Computed values

alpha-Sn (space group Fd-3m), at 0.5 GPa by r2SCAN+D3(BJ) => DOS near E_F (about ±0.2 eV) 0.021 states/eV per atom
ordered W0.25Mo0.75Se0.75Te1.25 (space group P3m1) by vdW-DF-C09 (remark: doubtful: it includes the strain energy of another functional's geometry) => ΔH_f -0.29 eV atom⁻¹
Ta3WO8 (space group P2/m) by DFT-PBE (remark: doubtful: it includes the strain energy of another functional's geometry) => ΔH_f -2.35 eV atom⁻¹
LaVN2Br2 (space group Pmm2) by PBE+D3(BJ) => ΔH_f -1.11 eV atom⁻¹
NbNi3 (space group Pm-3m), at 7.5 GPa by DFT-PBEsol => Θ_D (elastic) 283.3 K
KVOS (space group Pmm2) by SevenNet-0 (machine-learned potential) (remark: doubtful: it relaxed to a cell whose proportions differ from the given one's by over 8%) => atomic volume 22.0 Å³/atom
Mg5HgSTe2Se3 (space group Cm), -2.4% isotropic strain within the (100) plane by DFT-PBEsol => atomic volume 27.5 Å³/atom
silicon dioxide (SiO2) (space group I-4) by DFT-PBE (remark: doubtful) => mean NN distance 1.622 Å
TaMoS3Se (space group P3m1), under biaxial strain of +1% in the (0001) plane, other dimensions fixed by r2SCAN+D3(BJ) => mean NN distance 2.463 Å, min. S–1NN distance 2.424 Å, longest S bond length in the first coordination shell 2.467 Å
graphite (C) (space group P63/mmc) by DFT (LDA) (remark: without LO-TO splitting) => top zone-centre optical mode 1610 cm-1 [observed: highest zone-centre phonon = 1588 cm⁻¹ (graphite, E1u infrared-active mode, infrared spectroscopy)]
VO2 (space group Imma), spins ferromagnetic by DFT (LDA) => highest spin moment of any atom 0.921 μB
Lu2S2Se (space group P-3m1), on the lattice of Sc2S2Se by PBE+D3(BJ) => calculated band gap 1.14 eV
sodium hydride (NaH) (space group Fm-3m) by DFT-r2SCAN => atomic volume 13.8 Å³/atom [observed: volume = 14.53 Å³/atom (diffraction)]
ordered CdSe0.5S0.5 (space group P-4m2), -0.75% isotropic strain within the (001) plane by HSEsol => calculated band gap 1.54 eV
PbTiO3 (space group I4/mcm) by DFT-PBE => energy relative to the Pm-3m phase -0.66 meV per atom
Mn3Se2 (space group P4mm), +2.25% shear deformation between [100] and [001] by DFT-PBEsol => magnetic moment 1.17 μB per atom
Al8C3Si3 (space group C2/m) by PW91 (remark: doubtful: it includes the strain energy of another functional's geometry) => ΔH_f 0.17 eV atom⁻¹
Ag2CoSn (space group Pm) by DFT-PBEsol => density ρ 9.968 g/cm^3, mean NN distance 2.643 Å, lattice parameter a 4.928 Å, b 4.577 Å, c-axis lattice parameter 5.810 Å, ∠(a, c) of the conventional cell 90.48 degrees
HfCoGa5 (space group P4/mmm), +1% isotropic strain within the (001) plane by MACE-MPA-0 (machine-learned potential) => atomic volume 16.2 Å³/atom
Ta (space group Im-3m) by DFT-r2SCAN => atomic volume 18.2 Å³/atom [observed: volume = 18.01 Å³/atom (diffraction)]
LiNiP3O9 (space group R3) by optB86b-vdW+U => magnetic moment 0.14 μB per atom
Pd3Sn2Sb2 (space group Cm) by AM05 (remark: doubtful: it includes the strain energy of another functional's geometry) => ΔH_f -0.46 eV atom⁻¹
YGaAl4N6 (space group Cm) by DFT-HSE06 => calculated lowest direct band-gap energy E_dir 4.282 eV
2H-tungsten(IV) selenide, +1.5% shear deformation between [1-100] and [0001] by PBE+D3(BJ) => ε(0) 13.3 [observed: unstrained WSe2 (P63/mmc): static permittivity = 16 (in the basal plane)]
TaNbO5 (space group Pmm2), uniaxial strain ε = -2% along [001] by DFT-PBE => reciprocal of the direction-averaged inverse hole effective mass 2.013 m0, strain energy 5.334 meV per atom, uniaxial stress σ (positive in tension) -6.312 GPa
ZrZnP (space group P-62m), uniaxial strain ε = +1.2% along [0001] by DFT-PBE => lattice parameter a 6.714 Å, c-axis lattice parameter 3.747 Å, density ρ 6.388 g/cm^3, mean NN distance 2.546 Å, min. Zn–1NN distance 2.515 Å, longest Zn bond length in the first coordination shell 2.566 Å
Pb6S3SeTe2 (space group C2/m) by DFT-PBE => Θ_D (elastic) 196.9 K
Zn2As3I (space group C2/c), uniaxial strain ε = -1.5% along [010] by DFT-PBE => calculated band gap 0.99 eV
WSTe, nanosheet, biaxially strained in plane by -1% by PBE0@PBE => calculated band gap 2.50 eV
antifluorite disodium selenide, +1% isotropic strain within the (110) plane by PBEsol+SOC => reciprocal of the direction-averaged inverse hole effective mass 0.742 m0
KSbCuO3 (space group Imm2) by DFT-PBE => DOS near E_F (about ±0.2 eV) 0.214 states/eV per atom
B20 MnSi (space group P213), +3% biaxial strain in the (111) plane by AM05 => calculated band gap 0.00 eV [observed: unstrained MnSi (P213): band gap = 0 eV (a metal, no gap)]